DFT results

Measurements on Ni3Al (Pm-3m) find a band gap of 0 eV (Cu3Au type, a metal, no gap). At the rSCAN level, gamma′-Ni₃Al shows a computed band gap of 0.00 eV.
According to hybrid DFT (HSE06), Y₂Co₄SiGe (No. 38) (opposite spins on successive (100) layers) has a computed band gap of 0.00 eV.
According to MS2, Sn₃Si₃N₈ (No. 5) (under uniaxial strain of +1.5% in the [001] direction) has a computed band gap of 1.65 eV.
According to mBEEF, Ba4Zn2N2AsP (Pm) has a computed band gap of 1.08 eV.
At the TPSSh level, CdZnTe2 (Pm) shows a computed band gap of 1.65 eV.
At the evGW0@r2SCAN level, CO₂ (No. 60) (P = 3 GPa) shows a computed band gap of 10.97 eV.
At the CAM-B3LYP level, K₂LiCrH₆ (No. 164) shows a computed band gap of 8.19 eV.
At the DFT (r2SCAN) level, LiNbIrAl (P4/nmm) shows a computed band gap of 0.00 eV.
According to optB86b-vdW, NiPd₃Au₂Sn₈ (No. 6) has a computed band gap of 0.00 eV.
According to OFR2, MgLa₃O (No. 221) (under uniaxial strain of -1% in the [001] direction) has a computed band gap of 0.00 eV.
At the hybrid DFT (HSE06) level, Ir₂AgRh₃Ni₂Al₈ (No. 38) shows a computed band gap of 0.00 eV.
In the lab, unstrained CuAlS2 (I-42d) shows a band gap of 3.49 eV (300 K, optical). At the WC level, chalcopyrite CuAlS₂ (under biaxial strain of -2% in the (110) plane) shows a computed band gap of 1.77 eV.